First-principles data

| compound | space group | case | functional | remark | VBM depth below vacuum [eV] | experimental value |
|---|---|---|---|---|---|---|
| Pr₃BiO₆(111) surface | Ia-3 | - | r2SCAN meta-GGA | 4f levels left out | 4.71 | - |
| TiGe₂O₆(110) surface | C2/c | - | r2SCAN+rVV10 | - | 7.94 | - |
| Ba4CaCrSi8B4O28 | Fmm2 | (100) surface | r2SCAN meta-GGA | - | 5.75 | - |
| InNbO₄(010) surface | P2/c | - | r2SCAN meta-GGA | - | 7.30 | - |
| AgGa2PSe2 | I-4m2 | (001) surface | r2SCAN+rVV10 | - | 4.90 | - |
| scheelite-type CaWO₄(001) surface | - | - | r2SCAN+U | - | 7.86 | - |
| La₉Ni₅O₁₉(100) surface | Fmm2 | - | r2SCAN meta-GGA | - | 4.57 | - |
| Y₄N₂Te₂S(31-2) surface | C2/m | - | r2SCAN+rVV10 | - | 4.54 | - |
| BaZnGeS4 | I222 | (100) surface | r2SCAN meta-GGA | - | 6.20 | - |
| BiGeTe₃(0001) surface | P-31m | - | r2SCAN+rVV10 | - | 5.25 | - |
| BaAg₂SnS₄(0001) surface | P3₁21 | - | r2SCAN meta-GGA | - | 4.35 | - |
| BaCaGdBiO6 | P-1 | (-112) surface | r2SCAN meta-GGA | - | 5.64 | - |
| K₆MgO₄(10-10) surface | P6₃mc | - | r2SCAN+rVV10 | - | 1.78 | - |
| Y2Ge2O7 | P21/m | (101) surface | r2SCAN meta-GGA | - | 7.08 | - |
| Cr₂ZrO₈(0001) surface | P-3m1 | NSP calculation | r2SCAN+rVV10 | - | 8.88 | - |
| La8Ag7CuO16 | P-1 | (210) surface | r2SCAN meta-GGA | - | 4.24 | - |
| ZnBeGe₂N₄(010) surface | Pc | - | r2SCAN meta-GGA | - | 5.65 | - |
| SrSiTeO6 | P312 | (2-1-12) surface | r2SCAN meta-GGA | - | 6.54 | - |
| Pb₅Bi₂Te₈(0001) surface | P-3m1 | - | r2SCAN+rVV10 | - | 5.24 | - |
| ordered Mg₀.₇₅Zn₀.₂₅Se(010) surface | Pmn2₁ | - | r2SCAN+rVV10 | - | 6.41 | - |
| Se₂O₅(100) surface | P2₁/c | - | r2SCAN+rVV10 | - | 8.53 | - |
| Y₂ZnS₄(101) surface | Pnma | - | r2SCAN meta-GGA | - | 5.85 | - |
| ordered Cd₀.₂Zn₀.₈Se(210) surface | I-4 | - | r2SCAN+rVV10 | - | 5.96 | - |
| MgNbBr₆(0001) surface | P-31c | - | r2SCAN+rVV10 | - | 5.79 | - |
| NaSb | P21/c | (100) surface | r2SCAN+rVV10 | - | 3.57 | - |
| CaSnO₃(130) surface | Cmcm | - | r2SCAN meta-GGA | - | 4.98 | CaSnO3 (Pnma): ionisation energy 8.305 eV (film, 12 nm, in situ UPS) |
| RbLaSe₄(001) surface | P4/nbm | - | r2SCAN+rVV10 | - | 1.66 | - |
| La₂HgO₂S₂(104) surface | P4₂/nmc | - | r2SCAN meta-GGA | - | 4.98 | - |
| CaTi2F10 | C2/m | (001) surface | r2SCAN meta-GGA | - | 10.16 | - |
| Ca₃NBr₃(001) surface | P2₁/m | - | r2SCAN meta-GGA | - | 5.75 | - |
| Cr₅(PO₄)₄(11-1) surface | P-1 | - | r2SCAN+U+rVV10 | - | 5.08 | - |
| CaRuO₄(001) surface | P-1 | - | r2SCAN meta-GGA | - | 5.92 | - |